formula & symmetry & case & method & result & experiment \\
\hline
La2CdSnO6 & P21/c & +1.2% shear strain between [100] and [010] & PBEsol & elastic strain energy 0.328 meV atom⁻¹; τ_shear 0.636 GPa & - \\
SnGeC3 & R3m & - & MACE-MPA-0 (machine-learned potential) & G_Hill 52.11 GPa; isotropic Young's modulus in the Voigt–Reuss–Hill (VRH) scheme 140.9 GPa; single-crystal elastic constant C11 215.2 GPa; single-crystal elastic constant C12 138.2 GPa; single-crystal elastic constant C13 99.74 GPa; single-crystal elastic constant C33 334.0 GPa & - \\
Sr2ZrSnS6 & P-3m1 & at 4.5 GPa & PBEsol & volume per atom 22 Å^3/atom & - \\
delta′-Ti2N & I41/amd & -2.4% biaxial strain in the (001) plane & PET-MAD-S 1.6 (machine-learned potential) & elastic strain energy 19.62 meV atom⁻¹; average in-plane normal stress (+ tensile, − compressive) -10.96 GPa & - \\
ScBa2NbO6 & P4/mmm & +1.5% biaxial strain in the (001) plane & PET-MAD-S 1.6 (machine-learned potential) & volume per atom 14 Å^3/atom & - \\
TiWCN & R3m & - & LDA & formation enthalpy -1.1 eV/atom & - \\
chalcopyrite CuGaSe2 & - & +2% uniaxial strain along [110] & PBEsol & volume per atom 22 Å^3/atom & unstrained CuGaSe2 (I-42d): volume = 21.76 Å³/atom (293 K, diffraction) \\
Mn2OSe & P-4m2 & -1% biaxial strain in the (001) plane & rVV10+U & max. atomic spin moment ms 4.294 Bohr magnetons & - \\